First-principles data

When La4N2O3 in Pnnm is calculated with HSE06@PBE, the calculated lowest direct band-gap energy E_dir is 3.499 eV.
We ran PBE+rVV10L on As2GeZn in R3m and found that its mean atomic volume is 23.4 A^3/atom. When As2GeZn (I-42d) is measured, the volume is 22.40 Å³/atom (diffraction).
When H2KNaTe2 in Pm (+3.6% uniaxial strain along [010], other dimensions held) is calculated with GW (G0W0 from PBE), the calculated bandgap energy is 3.74 eV.
When BaGeO2S in P4/mmm (at 10 GPa) is calculated with LDA, the mean atomic volume is 14.2 A^3/atom.
When CdMgO8Si2Zn2 in C2 is calculated with r2SCAN (remark: doubtful), the hole effective mass (harmonic mean over directions) is 2.797 mₑ.
We ran optB88-vdW on AgCd4Ga2Ir in R3m and found that its calculated bandgap energy is 0.00 eV.
We ran r2SCAN on FeMnNiPt in Pmmm (+2.4% uniaxial strain along [100]) and found that its magnetization M is 2.01 μ_B/atom.
When Co2MgO4 in Pmmn is calculated with r²SCAN0, the calculated lowest direct band-gap energy E_dir is 5.140 eV.
We ran mBJ on Ga2InO6Sc in P3m1 and found that its calculated bandgap energy is 4.08 eV.
We ran PBE0@PBE on LaLuO7Si2 in C2 and found that its calculated lowest direct band-gap energy E_dir is 7.521 eV.
We ran PBE on PbZrO3 in I4/mcm and found that its density is 8.021 g cm⁻³, its mean nearest-neighbour distance is 2.218 Å, its lattice parameter a is 5.839 Å, its c-axis length is 8.415 Å and its mean distance d_avg of the 8 nearest atoms from the Pb site is 2.791 Å. Experiment gives PbZrO3 (Pbam) a density of 8.3 g/cm³.
When hexagonal close-packed Mg (at 6 GPa) is calculated with r2SCAN, the mean atomic volume is 19.9 A^3/atom. Measurements on Mg (P63/mmc) at ambient pressure find a volume of 23.79 Å³/atom (diffraction).
When Mg3O5Zn2 in C2/m (-1.5% uniaxial strain along [001]) is calculated with rigid-ion Morse (force field), the mean atomic volume is 9.3 A^3/atom.
We ran RPBE on Ga5P4Pb in R3m and found that its formation energy from the elements is -0.25 eV/atom.
We ran PBEsol on HfNb2N3 in P-3m1 and found that its density is 10.44 g cm⁻³, its mean nearest-neighbour distance is 2.206 Å, its lattice parameter a is 3.113 Å, its c-axis length is 7.702 Å and its mean distance d_avg of the 6 nearest atoms from the Nb site is 2.208 Å.
We ran PBEsol on BaMn3O9Sr2 in P-3m1 (remark: not the ground state) and found that its mean atomic volume is 11.2 A^3/atom.